## tetragonal CaMgNF in I-4m2, no. 119
DFT-PBE results
hole effective mass (harmonic mean over directions): 0.966 m_0

## orthorhombic MnCoPdNi in Pmmm, no. 47
WC results
net magnetic moment μ: 1.47 μ_B/atom

## rhombohedral Hf<sub>3</sub>V<sub>2</sub>CN<sub>4</sub> in R-3m, no. 166
DFT (LDA) results
mean atomic volume: 10.1 Å³/atom

## tetragonal Zn<sub>5</sub>S<sub>4</sub>Se in I-4m2, no. 119, -2.4% biaxial strain in the (001) plane
optB88-vdW results
electron band mass: 0.15 m_0

## LaLuY2O6 in P3m1, -2.25% biaxial strain in the (0001) plane, other dimensions held
DFT-PBE results
mean nearest-neighbour distance: 2.261 Å
minimum distance from Y to its nearest neighbors: 2.181 Å
longest center-to-vertex distance in the Y coordination polyhedron: 2.544 Å

## Zn2STe in P-4m2
rev-vdW-DF2 results
hole effective mass (harmonic mean over directions): 0.203 m_0

## tetragonal WGe<sub>2</sub> in I4/mmm, no. 139, +4.5% shear strain between [100] and [001]
DFT-PBE results
near-Fermi-level density of states (DOS, window half-width ≈ 0.2 eV): 0.273 states/eV per atom
mean carrier speed at the Fermi energy: 4.830 10⁵ m/s
ΔE vs. the undeformed cell: 13.41 meV atom⁻¹
stress in shear: 6.252 GPa

## CaF2-type CoSi<sub>2</sub>, +2% biaxial strain in the (001) plane, other dimensions held
PET-OMat-S (machine-learned potential) results
ΔE vs. the undeformed cell: 9.026 meV atom⁻¹
mean in-plane stress σ<sub>∥</sub> (positive = tensile): 4.997 GPa

## monoclinic TaPtSe<sub>4</sub> in C2/c, no. 15, -0.75% uniaxial strain along [010]
PBE+D3(BJ) results
ΔE vs. the undeformed cell: 0.467 meV atom⁻¹
uniaxial stress σ (positive in tension): -0.825 GPa

## CrSi2 in I4/mmm
r²SCAN+rVV10 results
bulk modulus: 220 GPa
measured: CrSi2 (P6222): bulk modulus 172 GPa (single crystal)

## trigonal TiVS<sub>4</sub> in P-3m1, no. 164
PBE+D3(BJ) results
ρ: 3.705 g/cm³
mean nearest-neighbour distance: 2.374 Å
cell length a: 3.261 Å
lattice constant c: 11.05 Å
average nearest-neighbor distance at the 6-coordinate V site: 2.360 Å

## SrLi2Si2 in I4/mmm
r²SCAN+D4 results
remark: doubtful: it includes the strain energy of another functional's geometry
formation energy from the elements: -0.35 eV/atom

## orthorhombic SnSi<sub>3</sub> in Fmm2, no. 42, -1.5% biaxial strain in the (010) plane
DFT-PBE results
calculated bandgap: 0.00 eV

## Hf3TiN4 in Pm-3m, +1.2% uniaxial strain along [111]
CHGNet 0.3.0 (machine-learned potential) results
mean atomic volume: 11.2 Å³/atom

## tetragonal HfZr<sub>2</sub>SnO<sub>8</sub> in I-4, no. 82
MACE-MPA-0+D3(BJ) (machine-learned potential) results
lowest Γ-point phonon frequency excluding acoustic modes (imaginary reported as negative): 19.43 1/cm

## orthorhombic InAlBi<sub>2</sub> in Pmmm, no. 47
DFT-PBE results
cell length a: 3.388 Å
lattice parameter b: 5.465 Å
lattice constant c: 6.171 Å
ρ: 8.134 g/cm³
mean nearest-neighbour distance: 3.086 Å
minimum distance from In to its nearest neighbors: 3.086 Å

## monoclinic Ta<sub>2</sub>Nb<sub>2</sub>AsP<sub>3</sub> in C2, no. 5, -3% uniaxial strain along [010]
optB86b-vdW results
calculated bandgap: 0.00 eV

## Bi<sub>3</sub>SbTe<sub>6</sub>, 2D slab
SCAN results
EA: 4.53 eV

## O3-NaRhO2 in R-3m, -0.75% biaxial strain in the (0001) plane
DFT-PBEsol results
mean atomic volume: 10.6 Å³/atom
measured: unstrained NaRhO2 (R-3m): volume 10.75 Å³/atom (diffraction)

## Bi2RuFeO6 in R3
DFT-PBE results
cell length a: 5.661 Å
lattice constant c: 13.89 Å
ρ: 8.671 g/cm³
mean nearest-neighbour distance: 2.089 Å

## monoclinic ZrTi<sub>6</sub>N<sub>7</sub> in C2/m, no. 12
GFN1-xTB (tight binding) results
mean atomic volume: 9.2 Å³/atom

## tetragonal SnC<sub>3</sub> in P-4m2, no. 115
DFT-PBE results
mean atomic volume: 10.4 Å³/atom

## trigonal MgZn<sub>3</sub>O<sub>4</sub> in P3m1, no. 156, +1% biaxial strain in the (0001) plane, other dimensions held
DFT-PBE results
ΔE vs. the undeformed cell: 2.157 meV atom⁻¹
mean in-plane stress σ<sub>∥</sub> (positive = tensile): 2.796 GPa

## LiScN2O7 in C2, #5
SevenNet-0 (machine-learned potential) results
formation energy from the elements: -1.02 eV/atom

## orthorhombic Ag<sub>2</sub>Na<sub>2</sub>Cl<sub>3</sub>Br in Pmm2, no. 25
PBE+D3 results
electron band mass: 0.34 m_0

## trigonal MoPt<sub>2</sub>Se<sub>6</sub> in P-3m1, no. 164
DFT (LDA) results
remark: doubtful
near-Fermi-level density of states (DOS, window half-width ≈ 0.2 eV): 0.267 states/eV per atom

## rhombohedral SnGeSi<sub>6</sub> in R3m, no. 160, +3.6% biaxial strain in the (0001) plane
SevenNet-0 (machine-learned potential) results
remark: without LO-TO splitting
highest-frequency Γ mode without LO–TO splitting: 401 1/cm

## Sc2In2GaN5 in R3m, -0.5% biaxial strain in the (0001) plane
DFT-PBEsol results
calculated minimum direct band gap: 1.407 eV

## tetragonal KLaMg<sub>2</sub>O<sub>4</sub> in P4/mmm, no. 123, +1.5% biaxial strain in the (001) plane
DFT-PBEsol results
electron band mass: 0.33 m_0

## monoclinic CsFe<sub>2</sub>O<sub>3</sub> in C2/m, no. 12
PBE+U results
formation energy from the elements: -1.51 eV/atom

## BaMnPd2 in P4/mmm, on the lattice of BaMnAu2
DFT-PBEsol results
near-Fermi-level density of states (DOS, window half-width ≈ 0.2 eV): 0.490 states/eV per atom
mean carrier speed at the Fermi energy: 4.475 10⁵ m/s
spin polarisation in the vicinity of the Fermi level: 11.09 %
maximum site-projected spin moment: 4.076 μ_B

## ZrIn3 in Pm-3m
DFT-PBEsol results
remark: doubtful
mean carrier speed at the Fermi energy: 6.049 10⁵ m/s